Simulation summary

| compound | symmetry | case | theory | remark | result | lab value |
|---|---|---|---|---|---|---|
| Zr2NTe | P63/mmc | - | DFT (PBEsol) | without LO-TO splitting | highest phonon wavenumber at q = 0 (without LO–TO splitting) 491 1/cm | - |
| BaAg2Al | R-3m | on the lattice of BaCu2Al | DFT (PBEsol) | - | basal-plane resistivity due to electron-phonon scattering at 300 K 12.07 μΩ cm; phonon-limited electrical resistivity ρ_c at 300 K 52.88 μΩ cm; electron-phonon coupling constant λ 0.424; average distance an electron travels between collisions at 300 K 8.217 nm | - |
| InTaO₄ | C2/m | uniaxial ε_[010] = +1.5%, ε_⊥ = 0 | DFT (PBEsol) | without LO-TO splitting | highest phonon wavenumber at q = 0 (without LO–TO splitting) 888 1/cm | unstrained InTaO4 (P2/c): highest zone-centre phonon = 829 cm⁻¹ (powder, Raman scattering) |
| RuPb | Pm3̄m | - | DFT (r2SCAN) | doubtful | mean density of states in a window of roughly ±0.2 eV centred on E_F 0.249 states/eV per atom | - |
| Sc₂SeS₂ | Pm | - | DFT-LDA | - | computed band gap 1.02 eV | - |
| WPd₂Ag | P4/mmm | +1.5% biaxial strain in (001), no Poisson relaxation | TPSS | - | mean density of states in a window of roughly ±0.2 eV centred on E_F 0.473 states/eV per atom; average Fermi velocity 5.490 10⁵ m/s | - |
| wurtzite SiGe | P63mc | - | PET-MAD-S 1.6 (machine-learned potential) | - | atomic volume 21.4 Å³/atom | - |
| NaLiZnSe2 | P3m1 | - | DFT-LDA | - | atomic volume 19.8 Å³/atom | - |
| MoSe₂ | Pa3̄ | - | DFT (PBEsol) | - | density 7.115 g/cm^3; average distance from each atom to its closest neighbor 2.556 Å; lattice parameter a 6.189 Å; average bond length from Mo to its 6 closest atoms 2.556 Å | MoSe2 (hexagonal, P63/mmc): density = 6.9 g/cm³ (298 K) |
| CuInAl3GaO8 | R3m | - | PET-MAD-S 1.6 (machine-learned potential) | - | lowest Γ-point phonon frequency excluding acoustic modes (imaginary reported as negative) 68.17 1/cm | - |
| PdTl₂Cl₆ | Fm3̄m | - | DFT (r2SCAN) | - | conduction-band effective mass 0.65 m₀ | - |
| PdAgO2 | R-3m | - | DFT (PBEsol) | - | resistivity–mean free path product in the basal plane 10.91 10⁻¹⁶ Ω m²; (ρλ)_c 13.51 10⁻¹⁶ Ω m² | - |